Mg2Pd3In (R-3m) was studied in HSE06, where its C33 equals 201.8 GPa, its C44 equals 34.53 GPa, its Poisson's ratio ν_H in the Hill approximation equals 0.324, its polycrystalline longitudinal sound velocity equals 4.587 km s⁻¹, its transverse sound velocity v_t of the polycrystalline aggregate equals 2.339 km s⁻¹ and its Debye temperature from elastic constants equals 296.1 K. cubic perovskite barium metasilicate (Pm-3m, cubic) was studied in LDA, where its lowest optical phonon frequency at Γ (imaginary shown as negative) equals 182.3 cm-1, its one-third of the trace of the high-frequency dielectric tensor equals 4.567, its polarization-averaged long-wavelength refractive index equals 2.137 and its extraordinary minus ordinary refractive index equals 0.000. Experiment gives BaSiO3 (amorphous) a refractive index of 1.646 (at 589 nm). calcium manganese arsenide (CaMn2As2) (P21/m, monoclinic) was studied in HSE06 (remark: doubtful: it relaxed to a cell whose proportions differ from the given one's by over 8%), where its max. atomic spin moment m_s equals 4.606 μ_B. Within HSE06, scandium hafnium carbide (ScHfC2) (P63/mmc, hexagonal) is found to have a mean atomic volume of 12.6 Å^3/atom. Within HLE17, GeAs2Te4 (R-3m, rhombohedral) is found to have a calculated band gap of 0.47 eV. Sc2NbZn (P4/mmm) was studied in MACE-MPA-0 (machine-learned potential), where its C44 equals 54.90 GPa, its Poisson's ratio ν_H in the Hill approximation equals 0.328, its polycrystalline longitudinal sound velocity equals 4.948 km s⁻¹, its transverse sound velocity v_t of the polycrystalline aggregate equals 2.501 km s⁻¹ and its Debye temperature from elastic constants equals 308.2 K. Within HSE06, TaP2 (tantalum diphosphide) (C2/m, monoclinic) is found to have a calculated band gap of 0.00 eV. Within GGA-PBEsol, the W-Mo compound WMo2 (P4/mmm, tetragonal) is found to have a calculated band gap of 0.00 eV. Within r2SCAN+D3(BJ), Zn5S2Se2Te (R3m) is found to have a formation energy per atom of -0.80 eV per atom. Within r²SCAN, beryllium zinc mercury sulfide (Be2ZnHgS4) (P-42m, tetragonal) (+0.5% biaxial strain in the (001) plane) is found to have a perpendicular strain ε_⊥ along the (001) normal of -0.523 %. Within GGA-PBEsol, NaCl-type cadmium(II) selenide (at 0.5 GPa) is found to have a mean atomic volume of 22.2 Å^3/atom. Experiment gives CdSe (P63mc) at ambient pressure a volume of 28.05 Å³/atom (diffraction). ordered Ge0.75Si0.25O2 (R-3, rhombohedral) was studied in AM05 (remark: doubtful: it includes the strain energy of another functional's geometry), where its formation energy per atom equals -1.63 eV per atom. Cs2SrZn2Se4 (C2/m) was studied in PET-OMAD-S+D3(BJ) (machine-learned potential), where its bulk modulus K equals 30 GPa. Within LDA, ordered Hf0.25Zr0.75I2 (R3m, rhombohedral) is found to have a calculated direct gap E_g,dir of 0.470 eV. Within SevenNet-0 (machine-learned potential), magnesium lanthanum tin oxide (MgLa2SnO6) (R-3, rhombohedral) is found to have a formation energy per atom of -2.82 eV per atom. lanthanum aluminum selenide (LaAlSe2) (Pmn21, orthorhombic) was studied in RS-DDH+SOC, where its calculated band gap equals 1.41 eV.